Calculated properties

| crystal | symmetry | case | method | remark | result | lab value |
|---|---|---|---|---|---|---|
| monoclinic ZrPdS4 | P2/m | biaxially strained by +1.2% in the (100) plane | r2SCAN+rVV10 | - | strain energy 2.510 meV/atom; average in-plane stress (tensile positive) 1.619 GPa | - |
| rocksalt PbTe | Fm-3m | biaxially strained by +1% in the (001) plane | GW (G0W0@PBEsol) | - | calculated min. direct gap 1.083 eV | unstrained PbTe (rocksalt, Fm-3m): smallest direct gap = 0.32 eV (300 K) |
| rhombohedral ordered Sn0.75Si0.25O2 | R-3 | biaxially strained by -3% in the (10-10) plane | PET-OMat-S (machine-learned potential) | - | volume per atom 10 Å^3/atom | - |
| PbSb2O6 | R3 | - | PBE+D3(BJ) | - | formation enthalpy -1.2 eV atom⁻¹ | - |
| rhombohedral Ge2C3 | R3m | - | r2SCAN+rVV10 | - | volume per atom 11 Å^3/atom | - |
| orthorhombic WSnS4 | Imma | -0.5% strain applied along the [010] axis | rev-vdW-DF2 | - | mean density of states in a window of roughly ±0.4 eV centred on E_F 0.394 states/eV per atom | - |
| cubic ordered SrSe0.25S0.75 | Pm-3m | - | MACE-MPA-0 (machine-learned potential) | - | minimum optical phonon frequency ω_min at the Γ point (imaginary modes negative) 70.24 cm-1 | - |
| rhombohedral RuCoSi4 | R-3m | at 4 GPa | DFT-PBEsol | - | a 3.715 Å; c-axis lattice parameter 20.08 Å; D_calc 5.651 g/cm³; ⟨d_NN⟩ 2.287 Å; d_min(Ru–first shell) 2.416 Å; maximum first-shell Ru–neighbour separation r_max 2.520 Å | - |
| monoclinic InGaAsSb | Pm | - | PET-OMAD-S (machine-learned potential) | - | volume per atom 28 Å^3/atom | - |
| LiBO2 | P21/c | - | DFT-r2SCAN | doubtful | directionally averaged hole effective mass (harmonic mean) 2.191 m0 | - |
| trigonal ordered HgS0.5Se0.5 | P3m1 | - | SevenNet-0 (machine-learned potential) | - | minimum optical phonon frequency ω_min at the Γ point (imaginary modes negative) 13.90 cm-1 | - |
| trigonal Au3In2 | P-3m1 | +0.5% strain applied along the [11-20] axis | DFT-PBE | - | calculated E_g 0.0 eV | - |
| orthorhombic Nb2Mo3Co2Si | Ibam | - | DFT-PBE | - | volume per atom 15 Å^3/atom | - |
| tetragonal NaTiO3 | P4mm | - | PW91 | - | formation enthalpy -2.3 eV atom⁻¹ | - |
| CdZnS2 | P3m1 | - | WC | - | calculated E_g 1.1 eV | - |
| rhombohedral LaIr3 | R-3m | at 8 GPa | vdW-DF-cx | - | volume per atom 18 Å^3/atom | - |
| monoclinic BaSrTi2O6 | Cm | - | LAK | - | electron band mass 0.86 m0 | - |
| alpha-MoB2 | P6/mmm | - | PET-MAD-S 1.6 (machine-learned potential) | - | second-order elastic constant C44 144.3 GPa; ν_H 0.233; polycrystalline P-wave velocity 7.414 km/s; aggregate shear-wave velocity V_S 4.377 km/s; elastic Debye temperature θ_D 700.4 K | MoB2 (phase not stated): Debye temperature = 534 K (calorimetric, low-temperature heat capacity) |
| rhombohedral SmY2Fe2Co7 | R-3m | - | DFT-PBE | - | volume per atom 15 Å^3/atom | - |
| C54-TiSi2 | - | +1% strain applied along the [001] axis | DFT (LDA) | - | calculated E_g 0.0 eV | unstrained TiSi2 (face-centred orthorhombic, Fddd): band gap = 0 eV (a metal, no gap) |
| W2Mo2S5Te3 | Cm | +1.5% biaxial strain in the (010) plane, other dimensions held | PBE+D3(BJ) | - | ⟨d_NN⟩ 2.487 Å; d_min(Mo–first shell) 2.407 Å; maximum first-shell Mo–neighbour separation r_max 2.734 Å | - |
| orthorhombic TiSiO4 | Cmmm | - | SevenNet-0 (machine-learned potential) | without LO-TO splitting | maximum zone-center phonon frequency (no LO-TO splitting) 843 cm-1 | - |
| monoclinic ZrTiSn2S8 | P2/m | - | optB88-vdW | - | mean density of states in a window of roughly ±0.4 eV centred on E_F 0.169 states/eV per atom | - |
| orthorhombic Na9Ga4 | Cmcm | at 2 GPa | DFT-r2SCAN | - | a 5.179 Å; lattice constant b 8.974 Å; c-axis lattice parameter 26.25 Å; D_calc 2.644 g/cm³; ⟨d_NN⟩ 2.814 Å; d_min(Na–first shell) 2.916 Å | - |
| orthorhombic KVOS | Pmm2 | - | DFT-PBEsol | - | D_calc 2.783 g/cm³; ⟨d_NN⟩ 2.159 Å; a 3.382 Å; lattice constant b 4.095 Å; c-axis lattice parameter 5.952 Å; ⟨d_NN⟩ (S site, 2-fold coordination) 2.285 Å | - |
| orthorhombic CaMnSnO4 | Imma | - | rigid-ion Morse (force field) | without LO-TO splitting | maximum zone-center phonon frequency (no LO-TO splitting) 758 cm-1 | - |
| ZnSiN2 | R3m | +2.4% biaxial strain in the (0001) plane, other dimensions held | PET-OMat-S+D3(BJ) (machine-learned potential) | - | strain energy 14.97 meV/atom; average in-plane stress (tensile positive) 9.129 GPa | - |
| Au | - | - | DFT-r2SCAN | - | second-order elastic constant C44 25.94 GPa | C44 = 42 GPa (fcc) |
| tetragonal FeMn7C2 | P4/mmm | - | DFT (LDA) | doubtful | volume per atom 10 Å^3/atom | - |
| hexagonal W2TaReS8 | P-6m2 | - | HSE03 | - | largest local spin magnetic moment μ_spin 0.495 μB | - |
| tetragonal HfO2 | - | - | revPBE | - | volume per atom 11 Å^3/atom | HfO2 (P21/c): volume = 11.53 Å³/atom (diffraction) |
| orthorhombic ordered W0.5Mo0.5N | Pmc21 | biaxially strained by +1.5% in the (100) plane | DFT-r2SCAN | - | maximum first-shell Mo–neighbour separation r_max 2.271 Å; lattice strain perpendicular to the (100) planes -0.833 % | - |